DFT results

[r2SCAN] In7AlAs8 (space group R3m): wavenumber of the lowest-lying optical phonon at the Brillouin zone centre (negative if imaginary) = 23.77 1/cm, lattice thermal conductivity at room temperature, averaged over x, y and z = 17.10 W m⁻¹ K⁻¹, phonon thermal conductivity perpendicular to the c-axis at room temperature = 18.48 W m⁻¹ K⁻¹, κ_L along the c axis at room temperature = 14.36 W m⁻¹ K⁻¹, directionally averaged lattice thermal conductivity at room temperature without isotope scattering = 17.13 W m⁻¹ K⁻¹
[r2SCAN] MgZn4O5 (space group I4/mmm), ε_biax = +0.75% in the (100) plane: volume per atom = 10 Å³/atom
[rVV10] SnMgTe2 (space group P3m1): elastic stiffness coefficient c44 = 7.17 GPa, VRH Poisson's ratio = 0.337
[PET-OMAD-S (machine-learned potential)] CdGa4As4S (space group R3m): ΔH_f = -0.4 eV per atom
[SevenNet-0 (machine-learned potential)] Co2In2Ge (space group P-3m1) (remark: without LO-TO splitting): ω_max(Γ) = 174 1/cm
[PET-OMAD-S (machine-learned potential)] beta-Nb2C: volume per atom = 14 Å³/atom
[r2SCAN] Ba4N2HI (space group R-3m), +1.5% strain applied along the [0001] axis: mean lateral strain ε_lat = -0.326 %
[PET-OMat-S (machine-learned potential)] BaCd2Sb (space group P4mm): elastic stiffness coefficient c11 = 40.16 GPa, elastic stiffness coefficient c12 = 21.94 GPa, elastic stiffness coefficient c13 = 18.20 GPa, elastic stiffness coefficient c33 = 26.90 GPa, elastic stiffness coefficient c44 = -0.72 GPa
[r²SCAN+SOC] InAl2 (space group I4/mmm): volume per atom = 19 Å³/atom
[r2SCAN] ZrIrAgIn (space group F-43m): wavenumber of the lowest-lying optical phonon at the Brillouin zone centre (negative if imaginary) = 76.90 1/cm
[HSE06] TaVN2 (space group Pmm2): Debye temperature from elastic wave velocities = 759.1 K
[r2SCAN] CsK3H4S4 (space group R3m): average electronic part of the relative permittivity = 2.703, directionally averaged long-wavelength refractive index = 1.644, n_e − n_o = -0.066
[PBEsol] K4Na4SOSe2 (space group I4mm): largest normal-mode wavenumber at the simulation cell's Brillouin-zone center = 267.7 1/cm
[PBEsol] VFeSb (space group F-43m), +1.5% uniaxial strain along [001], other dimensions held: calculated bandgap energy = 0.3 eV
[HSE06] ScYTl2Te3S (space group Pm): calculated bandgap energy = 1.3 eV
[r²SCAN-L] Cs2AgRhF6 (space group Fm-3m): calculated bandgap energy = 1.6 eV
[optB86b-vdW] Ga2Al2Te3Se3 (space group Cm) (remark: doubtful): conduction-band effective mass = 0.34 m_0
[r²SCAN+rVV10] AgCu2AlO4 (space group I-42m): highest spin moment of any atom = 0.677 Bohr magnetons
[HSE06] CoMoN2 (space group P63/mmc): magnetization M = 0.8 μB/atom
[HSE06] Cs3CuF6 (space group P-1): calculated bandgap energy = 4.0 eV
[r²SCAN+D3(BJ)] ZrSn2S5Se (space group P3m1), +1.6% biaxial strain in the (0001) plane: a-axis lattice constant = 3.750 Å, c lattice constant = 17.68 Å, density ρ = 4.380 g/cm³, average nearest-neighbor distance ⟨d_NN⟩ = 2.601 Å, shortest Se–neighbor distance in the first coordination shell = 2.686 Å, longest center-to-vertex distance in the Se coordination polyhedron = 2.686 Å
[vdW-DF-cx] Sn2S3 (space group C2/m): calculated bandgap energy = 0.0 eV; vs experimental value: Sn2S3 (Pnma): band gap = 1.1 eV (single crystal, 300 K, indirect, XPS and IPES)
[SCAN] GaAlAsBi (space group P3m1): calculated bandgap energy = 0.0 eV
[HSE06] SrSn2S3 (space group P-3m1): calculated minimum direct band gap = 1.000 eV
[HSE06] Ca2N2S (space group C2/c), uniaxial ε_[010] = +1.6%, ε_⊥ = 0: strain-induced change in total energy = 0.892 meV/atom, uniaxial stress (tension positive) = 1.009 GPa
[LDA] P2Se3 (space group P-3m1): Voigt–Reuss–Hill shear modulus = 27.03 GPa, E_VRH = 68.52 GPa, elastic stiffness coefficient c11 = 136.7 GPa, elastic stiffness coefficient c12 = 35.06 GPa, elastic stiffness coefficient c13 = 20.77 GPa, elastic stiffness coefficient c33 = 58.01 GPa
[LDA] Li2BaSbP (space group I4mm): volume per atom = 22 Å³/atom
[r²SCAN+rVV10] Ca2LaNbO6 (space group R3), ε_biax = +2% in the (0001) plane: volume per atom = 15 Å³/atom
[CHGNet 0.3.0 (machine-learned potential)] LiGaSeS (space group I212121), ε_biax = -1.5% in the (001) plane: volume per atom = 22 Å³/atom
[PBEsol] FeSn2 (space group P4/mmm): volume per atom = 19 Å³/atom; vs experimental value: FeSn2 (I4/mcm): volume = 18.92 Å³/atom (295 K, diffraction)
[MACE-MPA-0 (machine-learned potential)] Al4Ga (space group I4/m): Voigt–Reuss–Hill shear modulus = 21.82 GPa, E_VRH = 59.79 GPa, elastic stiffness coefficient c11 = 104.4 GPa, elastic stiffness coefficient c12 = 63.30 GPa, elastic stiffness coefficient c13 = 63.32 GPa, elastic stiffness coefficient c33 = 100.1 GPa
[PET-OMAD-S (machine-learned potential)] CaNbP2 (space group R-3m): Voigt–Reuss–Hill shear modulus = 59.15 GPa, E_VRH = 147.8 GPa, elastic stiffness coefficient c11 = 172.9 GPa, elastic stiffness coefficient c12 = 45.57 GPa, elastic stiffness coefficient c13 = 73.40 GPa, elastic stiffness coefficient c33 = 156.3 GPa